Calculated properties

| Formula | Symmetry | Case | Theory | Remark | Volume [Å³ per atom] | experiment |
|---|---|---|---|---|---|---|
| Zr4B2SbS | P-6m2 | - | HSE06 | - | 17.5 | - |
| CsRbH2Cl4 | I422 | - | r2SCAN | - | 28.4 | - |
| C18H10Cl2O2S2 | P-1 | - | rVV10 | - | 10.9 | volume = 11.20 Å³/atom (130 K, diffraction) |
| Ba2Ga3Al4Ge | P-4m2 | +4.5% biaxial strain in the (001) plane | r2SCAN | - | 24.1 | - |
| Mn3Cu2Cd3 | Immm | - | PET-OMat-S (machine-learned potential) | - | 16.1 | - |
| Mo2Ir3Co3 | Pm | +1.5% uniaxial deformation along [100] | r2SCAN | - | 13.3 | - |
| La5P4Sb | C2/m | biaxially strained by -1% in the (001) plane | PET-OMat-S (machine-learned potential) | - | 28.7 | - |
| L21 TaCo2Al | - | biaxially strained by +2% in the (110) plane | WC | - | 13.2 | - |
| RuPt | Pm-3m | - | PET-OMAD-S (machine-learned potential) | - | 14.5 | - |
| CuGa2SiO6 | P-6m2 | - | rev-vdW-DF2 | - | 10.8 | - |
| MoCu3S4 | P-43m | - | PBEsol | - | 19.3 | - |
| FeGaO4 | P21/c | - | MACE-MPA-0 (machine-learned potential) | not the ground state | 10.3 | - |